First-principles data

Q: What does r2SCAN give for monoclinic BaC₂N₂S₂ (space group C2/c, no. 15)?
A: The density ρ is 2.755 g/cm³, the ⟨dNN⟩ is 1.543 Å, the lattice parameter a is 10.45 Å, the length of lattice vector b is 6.851 Å, the length of lattice vector c is 8.540 Å and the lattice parameter β (conventional cell) is 90.42 degrees.
As measured, BaC2N2S2 (C2/c) has a = 10.188, b = 6.872, c = 8.522 Å (diffraction, on the paper's own axes).

Q: What does r2SCAN give for tetragonal Sn₃PbS₈ (space group P422, no. 89)?
A: The density ρ is 4.949 g/cm³, the ⟨dNN⟩ is 2.402 Å, the lattice parameter a is 6.095 Å, the length of lattice vector c is 7.403 Å, the average distance from Pb to its 8 nearest neighbors is 3.084 Å and the average distance from Sn to its 8 nearest neighbors is 3.042 Å.

Task: estimate the r2SCAN result for tetragonal Ag₂Cu₂BiSb (space group P4̄m2, no. 115).
Answer: density ρ 9.213 g/cm³, ⟨dNN⟩ 2.686 Å, average distance from Sb to its 4 nearest neighbors 2.654 Å and average distance from Bi to its 4 nearest neighbors 2.750 Å

Q: What does r2SCAN give for tetragonal AgBi₂AsS₂ (space group I4̄m2, no. 119) (P = 1 GPa)?
A: The density ρ is 6.715 g/cm³, the ⟨dNN⟩ is 2.671 Å and the mean bond length between the Bi site and its 4 nearest neighbours is 2.795 Å.